First-principles data

| Crystal | Symmetry | Functional | Remark | Result | measured |
|---|---|---|---|---|---|
| tetragonal OsSmSi₃ | I4mm | r²SCAN | - | ΔE_f -0.65 eV per atom | - |
| orthorhombic In₂Ra₂O₅ | Ima2 | r²SCAN | - | m_h* along c 0.45 mₑ; m_h* along b 0.61 mₑ | - |
| tetragonal Ni₂ScP₂ | I4/mmm | r²SCAN | - | N_3d(E_F) of Sc in states/(eV·Sc atom) 0.39; N_3d(E_F) of Ni in states/(eV·Ni atom) 0.30; N_3p(E_F) of P in states/(eV·P atom) 0.14 | - |
| Cs2K3PuO6 | C2/m | r²SCAN | - | total magnetic moment per atom 0.08 μ_B/atom | - |
| rhombohedral Bi₆InMg₈ | R-3 | r2SCAN+rVV10 | - | N_5s(E_F) of In in states/(eV·In atom) 0.93; N_5p(E_F) of In in states/(eV·In atom) 0.028; N_6s(E_F) of Bi in states/(eV·Bi atom) 0.007; N_6p(E_F) of Bi in states/(eV·Bi atom) 0.40 | - |
| orthorhombic ScPrS₃ | Pnma | r²SCAN | 4f levels left out | computed E_g^dir 2.20 eV | - |
| orthorhombic Al₄Ni₂HfY | Amm2 | r²SCAN | - | worst-axis resistivity scaling figure of merit ρ_0 × λ 70.9 ×10⁻¹⁶ Ω m² | - |
| tetragonal Pd₁₂Fe₃Mn | P4/mmm | r²SCAN | - | shortest Fe–Pd distance 2.69 Å; shortest Pd–Pd distance 2.72 Å; shortest Mn–Pd distance 2.74 Å | - |
| orthorhombic Fe₂Sc₇Se₂ | Imm2 | r²SCAN | - | 3d-projected electron count per Sc site in the occupied bands 1.9; band center ε_3d − E_F of occupied Sc states -1.47 eV; 3d-projected electron count per Fe site in the occupied bands 6.9; band center ε_3d − E_F of occupied Fe states -2.01 eV; 4p-projected electron count per Se site in the occupied bands 4.8; band center ε_4p − E_F of occupied Se states -4.74 eV | - |
| orthorhombic AgLaBaTe₃ | Cmcm | r2SCAN+rVV10 | - | DOS-weighted average of E − E_VBM over occupied La 4f states -1.06 eV; 5s-projected electron count per Te site in the occupied bands 1.8; DOS-weighted average of E − E_VBM over occupied Te 5s states -10.34 eV; 5p-projected electron count per Te site in the occupied bands 4.9; DOS-weighted average of E − E_VBM over occupied Te 5p states -1.86 eV | - |
| monoclinic Sn₂Co₂La₂C | C2/m | r²SCAN | - | real part of the relative permittivity at 633 nm 2.6; imaginary permittivity ε″ at 633 nm 16 | - |
| monoclinic PuCoF₅ | C2/c | HSE | - | largest unsigned sphere-projected magnetic moment among plutonium sites 4.35 Bohr magnetons; largest unsigned sphere-projected magnetic moment among cobalt sites 2.63 Bohr magnetons | - |
| hexagonal Pt₃PdCaB | P6/mmm | r²SCAN | - | mean Bader basin volume V_Bader of Ca 13.2 Å³; mean Bader basin volume V_Bader of Pd 18.6 Å³; mean Bader basin volume V_Bader of Pt 19.7 Å³; mean Bader basin volume V_Bader of B 6.1 Å³ | - |
| tetragonal MoNpScO₆ | P4₂nm | r²SCAN | - | m_h* (ab plane) 28 mₑ; m_h* along c 16 mₑ | - |
| monoclinic Sn₂GaBa | P2₁/m | r²SCAN | - | bulk modulus B_0 41 GPa | - |
| orthorhombic Pt₃La₃Si₇ | Amm2 | r²SCAN | - | reflectivity at 450 nm 49 %; reflectivity at 550 nm 52 %; reflectivity at 633 nm 52 %; reflectivity at 650 nm 52 % | - |
| orthorhombic Pb₂Cs₂ICl₅ | Amm2 | r2SCAN+rVV10 | - | mean Bader basin volume V_Bader of Cs 42.0 Å³; mean Bader basin volume V_Bader of Pb 23.9 Å³; mean Bader basin volume V_Bader of I 54.1 Å³; mean Bader basin volume V_Bader of Cl 36.4 Å³ | - |
| monoclinic Ga₂InBa₈ | C2/m | r²SCAN | - | average partial charge on barium by Bader partitioning 0.84 e; average partial charge on indium by Bader partitioning -2.34 e; average partial charge on gallium by Bader partitioning -2.21 e | - |
| monoclinic Ba₃Te₂F₂ | C2/m | r2SCAN+rVV10 | - | mean Bader basin volume V_Bader of Ba 27.3 Å³; mean Bader basin volume V_Bader of Te 51.8 Å³; mean Bader basin volume V_Bader of F 16.1 Å³ | - |
| trigonal CdYIO₆ | P-31c | r2SCAN shifted to the HSE06 gap | - | E_onset (direct absorption, α = 1/μm) 3.99 eV; computed absorption threshold measured from the band-gap energy 0.59 eV; E_onset (direct absorption, α = 10/μm) 4.82 eV; linear absorption coefficient (direct transitions, 589 nm) 0.00 per μm; theoretical maximum power conversion efficiency of a 0.5 μm thick solar cell from direct absorption 0.3 % | - |
| orthorhombic Zn₃Pt₂Ca₃ | Pnma | r²SCAN | - | volume per atom 21.7 A^3/atom | - |
| trigonal UCdCsBr₆ | P312 | r2SCAN+U | - | shortest Cd–Br distance 2.80 Å; shortest U–Br distance 2.93 Å; shortest Cs–Br distance 3.65 Å | - |
| monoclinic MgCa₂Sr₈ | C2/m | r²SCAN | - | mean Bader basin volume V_Bader of Sr 43.1 Å³; mean Bader basin volume V_Bader of Ca 64.3 Å³; mean Bader basin volume V_Bader of Mg 69.0 Å³ | - |
| MnWO4 | P2/c | r2SCAN + SOC | - | magnetocrystalline anisotropy K 0.084 MJ/m³; magnetic anisotropy energy (MAE) 0.037 meV per magnetic atom | - |
| tetragonal ZnCuSrSi₂ | I-4m2 | r²SCAN | metallic, and in good metals electrons carry most of the heat | K/μ 1.33; longitudinal speed of sound 5.73 km/s; transverse sound velocity 3.51 km/s; Debye sound velocity v_D 3.88 km/s; Θ_D 441 K; minimum lattice thermal conductivity 1.0 W/m-K | - |
| monoclinic EuCsAsS₃ | P2₁/c | r2SCAN+rVV10 | - | computed VBM–CBM gap 0.45 eV | band gap 2.0 eV |
| CaPd3Ge2 | C2/m | r²SCAN | - | plasma frequency 3.23 eV; rms electron group velocity at E_F 4.16 ×10⁵ m/s; electrical resistivity times electron MFP 20.9 ×10⁻¹⁶ Ω m²; smallest principal plasma frequency 2.11 eV; Drude plasma energy (maximum over directions) 3.84 eV; ρ_0λ along the best axis 14.9 ×10⁻¹⁶ Ω m² | - |
| C20H6F8N6O6 | P-1 | r2SCAN+rVV10 | - | volume per atom 10.6 A^3/atom | volume 11.23 Å³/atom (173 K, diffraction) |
| rhombohedral Mo₃V₄ | R-3m | r²SCAN | - | shear modulus G 53.5 GPa; Young's modulus 149 GPa; Poisson's ratio 0.39; ρ 8.24 g/cc; bulk modulus −V(∂P/∂V) 228 GPa; universal anisotropy 2.2 | - |
| C7H5Cl3O | P21/c | r2SCAN+rVV10 | - | density-of-states mass of conduction electrons 6.4 mₑ; electron effective density of states (Nc) at 300 K 4e+20 per cm³; gap to the next-higher conduction band 0.00 eV; effective mass of a hole (m*_h) 17 mₑ; hole DOS effective mass 19 mₑ; VB effective density of states at 300 K 2e+21 per cm³ | - |
| rhombohedral Ga₂Ir₂Ta₂Zr | R-3m | r²SCAN | metallic, and in good metals electrons carry most of the heat | K/μ 2.08; longitudinal speed of sound 4.59 km/s; transverse sound velocity 2.48 km/s; Debye sound velocity v_D 2.77 km/s; Θ_D 314 K; minimum lattice thermal conductivity 0.77 W/m-K | - |
| triclinic Ta₂CrMg₂O₈ | P-1 | HSE | - | largest unsigned sphere-projected magnetic moment among chromium sites 3.09 Bohr magnetons | - |